DFT results

crystal  space group  system  expt.  method  remark  result
BaCuGe₂Sn  I4mm  -  -  SevenNet-0 (machine-learned potential)  -  maximum zone-centre phonon frequency ω_max of the modelled cell 154.6 1/cm; formation energy referenced to the I4mm phases of BaCuSn₃ and BaCuGe₃ 32.13 meV per atom
WB2  Cmmm  -  WB2 (P63/mmc): band gap 0 eV (metallic, no gap)  HISS  -  calculated band gap 0.0 eV
BaS₆Ta₂  P-31m  -  -  SevenNet-l3i5 (machine-learned potential)  -  incompressibility 37 GPa
AlBr₆RbZn  P312  -  -  HSE  -  elastic constant C33 17.51 GPa; elastic constant C44 5.34 GPa; polycrystalline Poisson's ratio ν (Hill average) 0.309; longitudinal wave velocity of the polycrystalline aggregate 2.684 km s⁻¹; shear sound speed (polycrystalline) 1.411 km s⁻¹; θ_D from the mean sound velocity 145.7 K
HfO₄Sn  Cmmm  P = 9 GPa  -  GGA-PBEsol  -  lowest zone-center optical phonon frequency (negative if imaginary) 72.73 1/cm; average lattice thermal conductivity at 300 K 29.08 W/(m·K); average lattice thermal conductivity of the isotopically pure crystal at 300 K 29.57 W/(m·K)
CuLaY₂  P4mm  -  -  r²SCAN  doubtful  average Fermi velocity 2.407 10⁵ m/s
cubic zirconium monocarbide  -  +1% uniaxial deformation along [111]  unstrained ZrC (Fm-3m): volume 12.98 Å³/atom (298 K, diffraction)  HSE  -  atomic volume 13 Å3/atom
NiAs-type CuSn  -  ε_biax = +2% in the (0001) plane, all other strains zero  -  HSE  without LO-TO splitting  maximum zone-center phonon frequency (no LO-TO splitting) 218 1/cm